DFT (r2SCAN) run on In₈P₃As₅ [Amm2] finished: average volume per atom = 27 Å³/atom
MACE-MPA-0+D3(BJ) (machine-learned potential) run on LiCuAg₆O₄ [C2], +1% (010) biaxial strain finished: average volume per atom = 14 Å³/atom
MACE-MPA-0 (machine-learned potential) run on Mg₂Zn₃O₅ [Immm], at 4 gigapascals finished: average volume per atom = 11 Å³/atom
DFT-PBEsol run on SiO2 [C2] finished: average volume per atom = 17 Å³/atom; vs measured: SiO2 (P3121): volume = 12.56 Å³/atom (diffraction)
DFT-PBEsol run on CsKGe2Br6 [Pm] finished: average volume per atom = 35 Å³/atom
SevenNet-l3i5+D3(BJ) (machine-learned potential) run on elemental selenium [P3₁21], -0.8% (0001) biaxial strain finished: average volume per atom = 25 Å³/atom; vs measured: unstrained Se (P3221): volume = 27.10 Å³/atom (diffraction)
DFT-PBEsol run on GePbCSn [Pmm2] finished: average volume per atom = 23 Å³/atom
DFT-PBEsol run on CoCu3 [Pmmm] finished: average volume per atom = 11 Å³/atom
PET-MAD-S 1.6 (machine-learned potential) run on NbW2Mo3 [Cmm2], -1.5% biaxial strain in the (010) plane finished: average volume per atom = 16 Å³/atom
DFT-PBEsol run on Pb₃MgSnS₅ [I4mm] finished: average volume per atom = 24 Å³/atom
DFT-PBEsol run on Au₂Pb [Fd-3m] finished: average volume per atom = 21 Å³/atom; vs measured: volume = 20.75 Å³/atom (diffraction)
DFT-PBEsol run on CrMnV₂O₇ [C2] finished: average volume per atom = 12 Å³/atom
DFT-PBEsol run on Sn3N4 [I-43d] finished: average volume per atom = 15 Å³/atom
PET-MAD-S 1.6 (machine-learned potential) run on Ti3V3Al2C4 [P-3m1] finished: average volume per atom = 12 Å³/atom
PBE+U run on Co₂TeS₂O₈ [C2/c] finished: average volume per atom = 15 Å³/atom
PET-MAD-S 1.6 (machine-learned potential) run on LiAgCl2 [P4/mmm] finished: average volume per atom = 20 Å³/atom
PET-MAD-S 1.6+D3(BJ) (machine-learned potential) run on elemental sulfur [P3₂21] finished: average volume per atom = 24 Å³/atom; vs measured: S (Fddd): volume = 25.52 Å³/atom (diffraction)
DFT-PBE run on SnSi₇ [P-43m] finished: average volume per atom = 22 Å³/atom
GFN1-xTB (tight binding) run on In₆GaPAs₆ [R3m] finished: average volume per atom = 27 Å³/atom
EAM (force field) run on B2 CoAl [Pm-3m], -0.5% biaxial strain in the (110) plane finished: average volume per atom = 11 Å³/atom
PET-OMat-S (machine-learned potential) run on cubic potassium trifluorocobaltate(II) (remark: not the ground state) finished: average volume per atom = 14 Å³/atom; vs measured: volume = 13.49 Å³/atom (diffraction)
GFN1-xTB (tight binding) run on Ga₃AlO₆ [Cm], at 8 gigapascals finished: average volume per atom = 10 Å³/atom
EAM (force field) run on face-centered cubic wolfram finished: average volume per atom = 18 Å³/atom; vs measured: W (Im-3m): volume = 15.85 Å³/atom (298 K, diffraction)
PET-OMat-S (machine-learned potential) run on Pb₃HfZr₂Se₉ [P3m1], at 4 gigapascals finished: average volume per atom = 28 Å³/atom